Calculated properties

At the GGA-PBE level, TaSiC2 in P3m1 (+0.75% uniaxial strain along [0001]) shows a computed band gap of 0.00 eV. At the GGA-PBE level, strontium hafnate in Cmcm shows a volume of 13.9 Å³ per atom. According to GGA-PBEsol, beta-MnO2 in P42/mnm (-0.5% biaxial strain in the (001) plane) has a density of states within about 0.2 eV of the Fermi level of 0.244 states/eV per atom, a largest spin moment on one atom of 2.419 μB, an energy relative to the unstrained cell of 0.731 meV/atom and a mean in-plane stress, positive in tension of -2.246 GPa. As measured, unstrained MnO2 (P42/mnm) has an ordered moment of 2.34 μB (for Mn). At the revPBE level, ZrTaCu2 in P4mm (at a pressure of 6 GPa) shows a volume of 15.9 Å³ per atom. According to PBE+D3(BJ), zinc selenide in P4/nmm has a volume of 21.4 Å³ per atom. Measurements on ZnSe (F-43m) find a volume of 22.76 Å³/atom (diffraction). At the GGA-PBE level, cubic boron arsenide (under biaxial strain of -1.6% in the (001) plane) shows a volume of 13.7 Å³ per atom. Experiment gives unstrained BAs (F-43m) a volume of 13.63 Å³/atom (diffraction). At the r²SCAN level, a sheet of BaGeO2 shows a hole mass (harmonic mean over directions) of 1.929 m_e. At the MACE-MPA-0 (machine-learned potential) level, Ge2Si in I-4m2 (under biaxial strain of +1% in the (001) plane) shows a lowest optical phonon at the zone centre (negative if imaginary) of 90.75 cm⁻¹. At the PET-OMAD-S (machine-learned potential) level, B2PN in P-4m2 shows a formation energy of -0.38 eV per atom. At the MACE-MPA-0+D3(BJ) (machine-learned potential) level, LuGa2AlO6 in R3 shows a shear modulus (Hill average) of 84.69 GPa, a Young's modulus (Hill average) of 220.9 GPa, an elastic constant C11 of 339.8 GPa, an elastic constant C12 of 163.1 GPa, an elastic constant C13 of 109.1 GPa and an elastic constant C33 of 273.4 GPa. According to GGA-PBE, L10 NiAu (ferromagnetic (001) planes stacked antiferromagnetically) has a volume of 14.3 Å³ per atom. According to GFN1-xTB (tight binding), zinc-blende gallium arsenide (uniaxial [110] strain of +1.5%) (remark: without LO-TO splitting) has a highest zone-center phonon frequency of 213 cm⁻¹. Measurements on unstrained GaAs (F-43m) find a highest zone-centre phonon of 268.2 cm⁻¹ (far-infrared ellipsometry).